{"compound": "TiMoC (titanium molybdenum carbide)", "space_group": "P3m1, no. 156", "method": "WC", "density of electronic states g(E) within roughly 0.2 eV on either side of the Fermi level [states/eV per atom]": 0.623, "mean Fermi speed [10⁵ m/s]": 2.016}
{"compound": "orthorhombic tridymite (SiO2)", "space_group": "C2221, no. 20", "system": "+1.5% uniaxial strain along [100]", "method": "HSE06@PBE", "calculated lowest direct band-gap energy E_dir [eV]": 7.322, "lab value": "unstrained SiO2 (P42/mnm): optical gap 8.75 eV (single crystal, 290 K, optical absorption threshold)"}
{"compound": "Ga3AlN4 (gallium aluminum nitride)", "space_group": "Pm, no. 6", "method": "PBEsol+D3", "harmonic mean of the directional hole effective masses [mₑ]": 0.492}
{"compound": "MgZn5O6", "space_group": "Cm", "method": "rigid-ion Morse (force field)", "compression modulus [GPa]": 145}
{"compound": "In2Ga3AlN6 (indium gallium aluminum nitride)", "space_group": "Cm, no. 8", "method": "DFT (PBE)", "harmonic mean of the directional hole effective masses [mₑ]": 0.353}
{"compound": "Pb3HgSe4", "space_group": "Pm", "method": "DFT (PBEsol)", "cell volume per atom [Å^3/atom]": 33}
{"compound": "ScSn3Si4", "space_group": "Pm-3m", "system": "+1.5% biaxial strain in the (001) plane, other dimensions held", "method": "PET-OMat-S (machine-learned potential)", "strain-induced change in total energy [meV/atom]": 3.543, "average of the two in-plane principal stresses (tension taken as positive) [GPa]": 1.546}
{"compound": "Y3AlO6 (yttrium aluminum oxide)", "space_group": "R3, no. 146", "method": "DFT-LDA", "calculated lowest direct band-gap energy E_dir [eV]": 4.608}
{"compound": "CaTaNb2O6 (calcium tantalum niobium oxide)", "space_group": "Amm2, no. 38", "system": "on the lattice of BaTaNb2O6", "method": "DFT (PBE)", "remark": "doubtful", "density of electronic states g(E) within roughly 0.2 eV on either side of the Fermi level [states/eV per atom]": 0.300}
{"compound": "CoCuAl", "space_group": "F-43m", "method": "EAM (force field)", "min. optical phonon freq. at Γ (imag. as negative) [1/cm]": 204.3}
{"compound": "Ti2MoNi", "space_group": "P4/mmm", "method": "MACE-MPA-0 (machine-learned potential)", "remark": "without LO-TO splitting", "highest-frequency Γ mode without LO–TO splitting [1/cm]": 277}
{"compound": "Co2NiAl", "space_group": "I4/mmm", "method": "DFT (PBEsol)", "net spin moment [Bohr magnetons per atom]": 0.7}
{"compound": "TiCoNi2Si8 (titanium cobalt nickel silicide)", "space_group": "Cmmm, no. 65", "method": "r2SCAN meta-GGA", "remark": "doubtful: it includes the strain energy of another functional's geometry", "formation energy [eV/atom]": -0.2}
{"compound": "Pb2ZrTiO6 (lead zirconium titanium oxide)", "space_group": "R3m, no. 160", "system": "-2% uniaxial strain along [0001]", "method": "AM05", "harmonic mean of the directional hole effective masses [mₑ]": 0.577}
{"compound": "W-Mo compound WMo6", "space_group": "Fmmm, no. 69", "system": "-3% biaxial strain in the (010) plane", "method": "DFT (PBEsol)", "density of electronic states g(E) within roughly 0.2 eV on either side of the Fermi level [states/eV per atom]": 0.577, "strain-induced change in total energy [meV/atom]": 46.15, "average of the two in-plane principal stresses (tension taken as positive) [GPa]": -16.78}
{"compound": "HgSiO3", "space_group": "C2/m, no. 12", "system": "at 6 GPa", "method": "PBE0@PBE", "calculated E_gap [eV]": 2.7}
{"compound": "AgSe3", "space_group": "P4/mmm", "method": "PBE+D3(BJ)", "remark": "doubtful", "average nearest-neighbor distance [Å]": 2.611}
{"compound": "TiGe (titanium germanide)", "space_group": "P4/nmm, no. 129", "method": "DFT (PBEsol)", "theoretical density [g/cm^3]": 6.283, "average nearest-neighbor distance [Å]": 2.562, "lattice parameter a [Å]": 3.487, "unit cell dimension c [Å]": 5.238, "average nearest-neighbor distance at the 9-coordinate Ge site [Å]": 2.758, "lab value": "TiGe (orthorhombic, Pmm2): density 5.86 g/cm³"}
{"compound": "HfSiO4", "space_group": "Cmmm, no. 65", "method": "GW (G0W0 from PBE)", "calculated E_gap [eV]": 3.7, "lab value": "HfSiO4 (amorphous): band gap 6.0 eV"}
{"compound": "fluorite-type CoSi2", "system": "+3% uniaxial strain along [111], other dimensions held", "method": "PET-OMat-S (machine-learned potential)", "min. optical phonon freq. at Γ (imag. as negative) [1/cm]": 284.9}
{"compound": "MnTe (manganese telluride)", "space_group": "P63/mmc, no. 194", "system": "+2% biaxial strain in the (0001) plane, other dimensions held", "method": "SevenNet-l3i5 (machine-learned potential)", "remark": "doubtful: it relaxed to a cell whose proportions differ from the given one's by over 8%", "strain-induced change in total energy [meV/atom]": 7.271, "average of the two in-plane principal stresses (tension taken as positive) [GPa]": 2.508}
{"compound": "YTaO4 (yttrium tantalum oxide)", "space_group": "P21, no. 4", "system": "+1.6% biaxial strain in the (001) plane", "method": "DFT (PBEsol)", "lattice parameter a [Å]": 5.217, "b-axis length [Å]": 5.263, "unit cell dimension c [Å]": 5.271, "theoretical density [g/cm^3]": 7.744, "average nearest-neighbor distance [Å]": 2.041, "shortest Y–neighbor distance in the first coordination shell [Å]": 2.176, "lab value": "unstrained YTaO4 (phase not stated): density 7.5 g/cm³ (Nb-activated phosphor)"}
{"compound": "CuMnO2 (copper manganese oxide)", "space_group": "P-1, no. 2", "system": "on the lattice of NaMnO2", "method": "DFT (PBEsol)", "net spin moment [Bohr magnetons per atom]": 0.0}
{"compound": "Au-Ga-Sn compound AuGaSn", "space_group": "I4mm, no. 107", "method": "DFT (PBEsol)", "theoretical density [g/cm^3]": 10.62, "average nearest-neighbor distance [Å]": 2.853, "lattice parameter a [Å]": 3.199, "unit cell dimension c [Å]": 11.78, "average nearest-neighbor distance at the 12-coordinate Au site [Å]": 3.003}
{"compound": "ScPdSb", "space_group": "F-43m", "system": "on the lattice of ScNiSb", "method": "r2SCAN meta-GGA", "Hill-averaged shear modulus GH [GPa]": 67.35, "VRH Young's modulus [GPa]": 180.6, "second-order elastic constant C11 [GPa]": 263.4, "second-order elastic constant C12 [GPa]": 151.8, "second-order elastic constant C44 [GPa]": 76.33}
{"compound": "RuWO5 (ruthenium tungsten oxide)", "space_group": "Amm2, no. 38", "system": "+2.25% biaxial strain in the (010) plane", "method": "CHGNet 0.3.0 (machine-learned potential)", "cell volume per atom [Å^3/atom]": 14}
{"compound": "SnTa3CGe3", "space_group": "Cm, no. 8", "method": "SCAN", "remark": "doubtful: it includes the strain energy of another functional's geometry", "formation energy [eV/atom]": 0.1}
{"compound": "InGaSe2 (indium gallium selenide)", "system": "sheet", "method": "HSE06@PBE", "remark": "doubtful", "IP [eV]": 6.3}
{"compound": "Sc2PbSnO6 (scandium lead tin oxide)", "space_group": "R3, no. 146", "system": "+2.25% shear strain between [1-100] and [11-20]", "method": "MACE-MPA-0 (machine-learned potential)", "strain-induced change in total energy [meV/atom]": 1.237, "σ_shear [GPa]": 1.307}
{"compound": "CdF2 (cadmium fluoride)", "space_group": "P42/mnm, no. 136", "method": "HSE06 hybrid DFT", "calculated lowest direct band-gap energy E_dir [eV]": 4.942, "lab value": "CdF2 (Fm-3m): smallest direct gap 8.7 eV"}
{"compound": "powellite (CaMoO4)", "system": "-1% biaxial strain in the (001) plane", "method": "HSE06@PBE", "calculated E_gap [eV]": 5.3, "lab value": "unstrained CaMoO4 (I41/a): band gap 3.87 eV (powder, optical band gap)"}
{"compound": "Bi3InS3Se3", "space_group": "R3m, no. 160", "method": "PET-MAD-S 1.6+D3(BJ) (machine-learned potential)", "formation energy [eV/atom]": -0.5}